Simulation summary

Task: estimate the revPBE+D3 result for InAlO3 (space group Pm-3m) (in the LaAlO3 lattice).
Answer: average DOS within approximately ±0.2 eV of the Fermi level 0.260 states/eV per atom

Task: estimate the MACE-MPA-0 (machine-learned potential) result for CaNiSi2O6 clinopyroxene (+1% uniaxial strain parallel to [001]).
Answer: volume per atom 11 Å3/atom
Measurements on unstrained CaNiSi2O6 (C2/c) find a volume of 10.88 Å³/atom (diffraction).

Task: estimate the MACE-MPA-0 (machine-learned potential) result for SrCd4S5 (space group R-3m) (1.5 GPa).
Answer: volume per atom 22 Å3/atom

Task: estimate the SevenNet-l3i5 (machine-learned potential) result for In4AlN5 (space group R3m) (remark: without LO-TO splitting).
Answer: highest optical phonon frequency at Γ 721 1/cm

Task: estimate the LDA result for Au (space group Fm-3m).
Answer: volume per atom 17 Å3/atom
As measured, it has a volume of 16.88 Å³/atom (293 K, diffraction).

Q: What does PET-OMat-S (machine-learned potential) give for HfMoVC2 (space group R3m)?
A: The minimum optical phonon frequency ω_min at the Γ point (imaginary modes negative) is 105.6 1/cm.

Task: estimate the MACE-MPA-0 (machine-learned potential) result for CuMnSb (space group I-4m2) (+2.25% biaxial strain in (110), no Poisson relaxation).
Answer: E_strain 7.742 meV atom⁻¹ and mean in-plane stress (negative in compression) 2.780 GPa

Q: What does TPSS give for SiO2 (space group P6222) (+2% uniaxial strain along [0001]) (remark: doubtful)?
A: The directional harmonic mean hole mass ⟨1/mh*⟩⁻¹ is 2.572 m_0.

Task: estimate the PBE result for Sn3SiO8 (space group C2/m) (in the Sn3GeO8 lattice).
Answer: ⟨dNN⟩ 1.947 angstrom and avg. NN distance at the Si site (6 neighbors) 1.877 angstrom

Task: estimate the rev-vdW-DF2 result for NbPt2Se6 (space group P-3m1) (+1.8% shear strain between [1-100] and [0001]).
Answer: ⟨dNN⟩ 2.559 angstrom, distance from platinum to the closest atom in its first coordination shell 2.512 angstrom and first-shell Pt bond distance (max.) 2.521 angstrom

Task: estimate the LDA result for CO2 (space group R32).
Answer: calculated band gap 5.7 eV

Task: estimate the PBEsol result for Mn3Ni3Ge2 (space group R-3m).
Answer: net magnetic moment μ 0.7 μB/atom

Task: estimate the PET-OMat-S (machine-learned potential) result for VWCr2N2 (space group P4mm).
Answer: volume per atom 10 Å3/atom

Q: What does PBEsol give for a sheet of MoTe2 (+3% uniaxial strain in its plane, at right angles to a shortest lattice vector)?
A: The E_vac − E_VBM is 4.9 eV.

Task: estimate the PBE result for AuO2 (space group Fd-3m) (remark: doubtful).
Answer: volume per atom 17 Å3/atom

Q: What does PBE give for MgZnO2 (space group P3m1) (+2% biaxial strain in (10-10), no Poisson relaxation)?
A: The E_strain is 7.541 meV atom⁻¹ and the mean in-plane stress (negative in compression) is 4.976 GPa.